Calculated properties

r2SCAN gives RbNaDy2O4 (P63/mmc) a V/N of 15.3 Å^3/atom.

HSE06 predicts that MgZn8GeF20 (C2/m) has a V/N of 12.1 Å^3/atom.

r2SCAN predicts that Cu3Se8 (R-3) has a V/N of 20.6 Å^3/atom.

r2SCAN+rVV10 predicts that K3SbO (Cm) has a V/N of 30.0 Å^3/atom.

r2SCAN+D4 gives Li3Cu(C6H4O3N)4·4H2O (P1) a V/N of 9.4 Å^3/atom.

r2SCAN+rVV10 gives RbLi2Bi2SbTe3Se3 (Cm) a V/N of 31.7 Å^3/atom.

r2SCAN+rVV10 predicts that Ba7Rh2Bi (Cmc21) has a V/N of 41.0 Å^3/atom.

r2SCAN+rVV10 predicts that NiAs-type palladium antimonide has a V/N of 20.4 Å^3/atom. Experimentally, PdSb (P63/mmc) has a volume of 20.10 Å³/atom (diffraction).

r2SCAN+U gives MgMn3Mo4O16 (C2/m) a V/N of 13.9 Å^3/atom.

r2SCAN gives Be2B2O5 (Pbcn) a V/N of 10.1 Å^3/atom.

HSE06 predicts that WPN (P-6m2) has a V/N of 12.2 Å^3/atom.

r2SCAN predicts that Ti7Nb2N9 (R-3m) has a V/N of 9.7 Å^3/atom.